Computed values

## IrCo5Al6 (C2/m)
HSE06 results
electronic DOS in a window of about ±0.4 eV centered on the Fermi energy: 0.270 states/eV per atom

## Pd₈CuGe₂ (Immm)
HSE06 results
electronic DOS in a window of about ±0.4 eV centered on the Fermi energy: 0.301 states/eV per atom

## Ir₇Al (Fm-3m), zinc replacing aluminum (ZnAl), 1 out of 4
LDA results
remark: doubtful
electronic DOS in a window of about ±0.4 eV centered on the Fermi energy: 0.814 states/eV per atom

## SiSnBi (Cm)
MS-B86bl results
remark: doubtful
electronic DOS in a window of about ±0.4 eV centered on the Fermi energy: 0.483 states/eV per atom

## ordered Sn₀.₅Ge₀.₁₈₇₅Si₀.₃₁₂₅ (Pm), arsenic replacing silicon (AsSi) (site 3 of 5), 1 out of 10
PBEsol results
electronic DOS in a window of about ±0.4 eV centered on the Fermi energy: 0.173 states/eV per atom

## Ba₃Pt₇Sn₂ (C2/m)
PBEsol results
electronic DOS in a window of about ±0.4 eV centered on the Fermi energy: 0.403 states/eV per atom

## Ta₂Nb₂RuCo₇ (C2/m), zinc replacing cobalt (ZnCo) (site 3 of 4), 1 out of 21
r2SCAN results
electronic DOS in a window of about ±0.4 eV centered on the Fermi energy: 1.016 states/eV per atom
near-EF spin polarization: -7.78 %
maximum site-projected spin moment: 1.775 μB

## Cu15In4 (P4/mmm), Pb substituting for In (site 1 of 2), 25% Pb
HSE12s results
electronic DOS in a window of about ±0.4 eV centered on the Fermi energy: 0.254 states/eV per atom

## SnCoGe (F-43m)
HSE06 results
electronic DOS in a window of about ±0.4 eV centered on the Fermi energy: 0.398 states/eV per atom

## CaScS₂ (R-3m), cadmium replacing calcium (CdCa), 1 out of 7
HSE06 results
electronic DOS in a window of about ±0.4 eV centered on the Fermi energy: 0.366 states/eV per atom

## Fe3Si (Fm-3m), Mo substituting for Fe (next to 4 Fe and 4 Si), 16.7% Mo
PBEsol results
electronic DOS in a window of about ±0.4 eV centered on the Fermi energy: 0.903 states/eV per atom
near-EF spin polarization: 7.63 %
total spin moment per cell: 7.45 μB
maximum site-projected spin moment: 2.223 μB

## La8SiGe5 (I-4), neutral N interstitial, 28-atom cell
r2SCAN results
remark: doubtful: the average over energy may be far from the value at the Fermi level itself, and can even change the other way
electronic DOS in a window of about ±0.4 eV centered on the Fermi energy: 0.496 states/eV per atom

## WAl5 (P6322), Ba substituting for W, 1 in 8
PBEsol results
electronic DOS in a window of about ±0.4 eV centered on the Fermi energy: 0.331 states/eV per atom

## ZrNiGa (P-62m)
HISS results
electronic DOS in a window of about ±0.4 eV centered on the Fermi energy: 0.283 states/eV per atom

## MgMo₄Ir₅ (P4/mmm), neutral molybdenum vacancy defect (VMo) (site 2 of 2), supercell of 40 atoms
r2SCAN+SOC results
electronic DOS in a window of about ±0.4 eV centered on the Fermi energy: 0.681 states/eV per atom

## CuRh2O4 (I41/amd)
PBEsol results
electronic DOS in a window of about ±0.4 eV centered on the Fermi energy: 0.891 states/eV per atom
near-EF spin polarization: -17.20 %
maximum site-projected spin moment: 0.217 μB
experiment: ordered moment 0.56 μB (for Cu, reduced by quantum fluctuations, at 4 K, by neutron diffraction, on a powder)

## La₅Pb₃Sb (P6₃/mcm)
r2SCAN+SOC results
electronic DOS in a window of about ±0.4 eV centered on the Fermi energy: 0.727 states/eV per atom

## ordered Ge₀.₅Si₆.₅C (Cm), neutral oxygen at an interstitial site (Oᵢ), supercell of 32 atoms
SCAN+rVV10 results
electronic DOS in a window of about ±0.4 eV centered on the Fermi energy: 0.077 states/eV per atom

## Al₈SiCN₄S₂ (Amm2)
PBEsol+D3(BJ) results
electronic DOS in a window of about ±0.4 eV centered on the Fermi energy: 0.128 states/eV per atom

## Ta₄WRu₃ (I4/mmm)
HSE03 results
electronic DOS in a window of about ±0.4 eV centered on the Fermi energy: 0.663 states/eV per atom

## YAu₆Al (C2/m)
HSE12 results
electronic DOS in a window of about ±0.4 eV centered on the Fermi energy: 0.229 states/eV per atom

## Ca₂RhPt₃Si₄ (C222), zinc replacing silicon (ZnSi) (site 3 of 3), 1 out of 12
r2SCAN results
electronic DOS in a window of about ±0.4 eV centered on the Fermi energy: 0.364 states/eV per atom

## Ti₈Ge₄AlSnPb₂ (C2/m)
LDA+SOC results
electronic DOS in a window of about ±0.4 eV centered on the Fermi energy: 0.657 states/eV per atom

## Hf4Zr3C2N5 (Cm), B substituting for C (next to 3 Hf and 3 Zr), 1 in 6
HSE06 results
electronic DOS in a window of about ±0.4 eV centered on the Fermi energy: 0.216 states/eV per atom